1. V₄CoAg [P4/mmm], in the unit cell of Ti₄CoAg: SevenNet-l3i5 (machine-learned potential) (remark: without LO-TO splitting) highest optical phonon frequency at Γ 222 cm-1
2. PbHgTe₂ [Pmn2₁], 1 GPa: OFR2 V/N 31 Å3/atom
3. Fe₃GaAl₂ [P4/mmm], (001)-plane biaxial strain: -2.4%: PBEsol total magnetic moment per atom 0.3 μB/atom
4. Ba₃SiSe₃SO [Cm]: r2SCAN+D3(BJ)-ATM (remark: doubtful) directional harmonic mean hole mass ⟨1/mh*⟩⁻¹ 0.781 mₑ
5. In₂PbBr₂I₂ [C2/m], (100)-plane biaxial strain: +1.6%: PBEsol frequency of the lowest Γ-point optical mode (negative values denote imaginary frequencies) 25.40 cm-1, direction-averaged optical dielectric constant 7.156, static refractive index n(0) averaged over directions 2.675
6. BaSiP₂O₈ [C2/m], 6 GPa: DD-r2SCANH calculated direct band gap 9.887 eV
7. CuYCl₄ [I4̄]: HSE06 V/N 31 Å3/atom
8. Hf₂Ti₂O [P4/mmm]: rSCAN V/N 16 Å3/atom
9. BaCaLi₂P₂ [P3̄m1]: PET-MAD-S 1.6 (machine-learned potential) formation energy -1.2 eV/atom
10. SrCdZn₂Si₂ [P3̄m1]: optB86b-vdW formation energy -0.1 eV/atom
11. SrPb2SiCl2 [C2/m]: r2SCAN highest zone-center phonon frequency of the computed cell 320.5 cm-1
12. CH₅NO₂ [Pc]: HSE06+D3(BJ) calculated Eg 6.9 eV
13. RbScTe₂ [R3̄m], +1% uniaxial deformation along [11̄00], cell otherwise fixed: PBEsol (remark: doubtful) direction-averaged optical dielectric constant 8.306, static refractive index n(0) averaged over directions 2.882
14. Zr3TaC2N2 [R-3m]: r2SCAN formation energy -1.5 eV/atom
15. Au₃AlRh₂S₆ [C2/m]: HSE06 (remark: doubtful: it includes the strain energy of another functional's geometry) mixing enthalpy with respect to R3̄m AuRhS₂ and R3̄m AuAlS₂ -27.34 meV per atom
16. CaInAlS₄ [Cmcm]: r2SCAN+rVV10 electron effective mass 0.29 mₑ
17. WSSe [R3m], 2 GPa: DD-RSH-CAM calculated Eg 1.3 eV [measured: WSSe (R3m): optical gap 1.84 eV (film, 1 layer, photoluminescence band centre)]
18. Hf₂TeSeS₈ [P1̄]: r2SCAN+D3(BJ) Se–neighbour distance averaged over the 6 closest atoms 2.525 Å
19. SnNb₂O₆ [C2/c]: PBEsol V/N 13 Å3/atom [measured: volume 12.87 Å³/atom (diffraction)]
20. Ta₂Pd [I4/mmm]: EAM (force field) (remark: doubtful: it relaxed to a cell whose proportions differ from the given one's by over 8%; without LO-TO splitting) highest optical phonon frequency at Γ 140 cm-1
21. Pb₂CdS₃ [Immm], (001)-plane biaxial strain: +4.5%: HSE06 calculated Eg 1.1 eV
22. TaW2N3 [R32]: PBEsol bulk modulus 393 GPa
23. In₄GaP₅ [R3m]: PET-MAD-S 1.6 (machine-learned potential) bulk modulus 67 GPa
24. TaNO [I4₁md]: r2SCAN-L V/N 13 Å3/atom [measured: TaNO (P21/c): volume 10.66 Å³/atom (diffraction)]